DFT results

1. TaVS₅ (space group I4mm, tetragonal), external pressure of 1.5 GPa: DFT (PBEsol) unit cell dimension a 6.235 Å, c lattice constant 10.82 Å, density 3.095 g/cc, mean nearest-neighbour (NN) spacing 2.191 Å, min. V–1NN distance 2.135 Å, maximum first-shell bond length around vanadium 2.210 Å
2. Ga₂AlP₃ (space group P3m1, trigonal): DFT (PBEsol) unit cell dimension a 3.857 Å, c lattice constant 9.445 Å, density 3.538 g/cc, mean nearest-neighbour (NN) spacing 2.360 Å, min. Ga–1NN distance 2.355 Å, maximum first-shell bond length around gallium 2.363 Å
3. CoPtGeSi (space group Pm): DFT (PBE) unit cell dimension a 5.367 Å, unit-cell parameter b 3.528 Å, c lattice constant 6.062 Å, density 10.26 g/cc, mean nearest-neighbour (NN) spacing 2.384 Å, conventional-cell β 90.63 °
4. CdTeMoO₆ (space group P4̄2₁m, tetragonal): PBE+D3(BJ) unit cell dimension a 5.298 Å, c lattice constant 9.085 Å, density 5.626 g/cc, mean nearest-neighbour (NN) spacing 1.875 Å, min. Mo–1NN distance 1.724 Å, maximum first-shell bond length around molybdenum 1.867 Å [experimental value: a = 5.286, c = 9.066 Å (293 K, diffraction), density = 5.59 g/cm³ (tetragonal, directly measured density)]
5. FeNiB₂ (space group Amm2, orthorhombic): DFT-LDA unit cell dimension a 3.002 Å, unit-cell parameter b 2.807 Å, c lattice constant 7.182 Å, density 7.473 g/cc, mean nearest-neighbour (NN) spacing 1.940 Å, min. B–1NN distance 1.826 Å
6. Cu₃TaSe₂Te₂ (space group Cmm2, orthorhombic): DFT (PBEsol) unit cell dimension a 8.022 Å, unit-cell parameter b 8.241 Å, c lattice constant 5.717 Å, density 6.896 g/cc, mean nearest-neighbour (NN) spacing 2.470 Å
7. LiCaCu₄ (space group Cmmm, orthorhombic), biaxially strained by +1% in the (100) plane: DFT (PBE) unit cell dimension a 4.998 Å, unit-cell parameter b 9.344 Å, c lattice constant 4.216 Å, density 5.080 g/cc, mean nearest-neighbour (NN) spacing 2.601 Å, min. Cu–1NN distance 2.499 Å
8. Cs₂AgSbI₆ (space group P4/mmm, tetragonal), external pressure of 6 GPa: DFT (PBE) unit cell dimension a 5.715 Å, c lattice constant 11.21 Å, density 5.700 g/cc, mean nearest-neighbour (NN) spacing 3.030 Å, min. Sb–1NN distance 2.851 Å, maximum first-shell bond length around antimony 2.857 Å
9. BiSbSTe₂ (space group R3m, rhombohedral): PBE+D3(BJ) unit cell dimension a 4.194 Å, c lattice constant 29.14 Å, density 6.937 g/cc, mean nearest-neighbour (NN) spacing 2.964 Å
10. TaNb₂Ru₉ (space group P4/mmm, tetragonal), -2.4% [110] uniaxial strain: DFT (PBE) unit cell dimension a 3.848 Å, c lattice constant 11.84 Å, density 12.09 g/cc, mean nearest-neighbour (NN) spacing 2.686 Å, min. Ta–1NN distance 2.686 Å, maximum first-shell bond length around tantalum 2.758 Å
11. Pt₃TeSe₅ (space group P31m, trigonal), -1.5% [112̄0] uniaxial strain: rev-vdW-DF2 unit cell dimension a 6.643 Å, c lattice constant 5.081 Å, density 9.570 g/cc, mean nearest-neighbour (NN) spacing 2.552 Å, min. Se–1NN distance 2.533 Å, maximum first-shell bond length around selenium 2.564 Å
12. ZrCo₆Ge₆ (space group P6/mmm, hexagonal), biaxially strained by -0.8% in the (112̄0) plane: DFT-LDA unit cell dimension a 4.926 Å, c lattice constant 7.552 Å, density 9.151 g/cc, mean nearest-neighbour (NN) spacing 2.387 Å, min. Co–1NN distance 2.359 Å, maximum first-shell bond length around cobalt 2.579 Å [experimental value: unstrained ZrCo6Ge6 (P6/mmm): a = 5.061, c = 7.808 Å (diffraction), density = 8.45 g/cm³]